Q: What does MACE-MPA-0 (machine-learned potential) give for AuAlTi2O6 [Pmm2]?
A: The volume is 14.4 Å³/atom.

Q: What does rev-vdW-DF2+U give for calcium manganese antimonide (CaMnSb2) [No. 139] (at 8 GPa)?
A: The magnetic moment is 0.00 μB/atom.

Task: estimate the PBE+D3(BJ) result for hafnium titanium tin sulfide (Hf2TiSnS8) [No. 8].
Answer: lattice constant a 13.09 Å, lattice constant b 3.562 Å, lattice constant c 12.42 Å, density 5.113 g/cm³, mean distance to the nearest neighbour 2.490 Å and β of the conventional cell 119.0 °

Q: What does revPBE give for a 2D sheet of germanium(II) chloride?
A: The lowest optical phonon at the zone centre (negative if imaginary) is -48.14 cm⁻¹.

Task: estimate the GGA-PBEsol result for zirconium iron telluride (Zr6FeTe2) [No. 189] (-3% uniaxial strain along [1-100]) (remark: doubtful).
Answer: mean transverse strain 0.956 %

Q: What does PBE0 give for Ti3GeO8 [P3m1] (+2% biaxial strain in the (11-20) plane)?
A: The computed band gap is 5.68 eV.

Experimentally, CuBr (F-43m) has a longitudinal speed of sound of 3.33 km/s (single crystal, low temperature, resonant Brillouin scattering) and a Debye temperature of 163 K (from elastic constants, from the elastic constants measured by Hanson et al.).
Task: estimate the r²SCAN result for rock-salt cuprous bromide.
Answer: elastic constant C44 15.79 GPa, Poisson's ratio (Hill average) 0.389, longitudinal speed of sound in a polycrystal 3.565 km/s, transverse speed of sound in a polycrystal 1.520 km/s and elastic Debye temperature 190.7 K

Task: estimate the SevenNet-l3i5 (machine-learned potential) result for CuTiN2 [P63/mmc].
Answer: volume 9.4 Å³/atom

Task: estimate the GGA-PBEsol result for a 2D sheet of ordered W0.5Mo0.5O3.
Answer: computed smallest direct gap 1.987 eV

Task: estimate the DFT-LDA result for AgLiTe [Pnma] (remark: doubtful: it includes the strain energy of another functional's geometry).
Answer: formation energy -0.44 eV/atom

Task: estimate the GGA-PBEsol result for hafnium molybdenum nitride (HfMo2N3) [No. 12] (+1.6% uniaxial strain along [010], other dimensions held).
Answer: density of states within about 0.4 eV of the Fermi level 0.364 states/eV per atom

Q: What does GGA-PBE give for hafnium tin oxide (HfSnO4) [No. 115]?
A: The volume is 11.7 Å³/atom.